DFT results

DFT (PBEsol) gives the lithium silver lead iodide LiAgPb$_{2}$I$_{6}$ (No. 146) (at p = 2 GPa) a V/N of 33.5 Å3/atom.
PET-MAD-S 1.6+D3(BJ) (machine-learned potential) gives TaNO (No. 109) (biaxial ε$_{∥}$ = -3%, (001) plane) a V/N of 12.7 Å3/atom. In experiments on unstrained TaNO (P21/c), the volume is 10.76 Å³/atom (diffraction).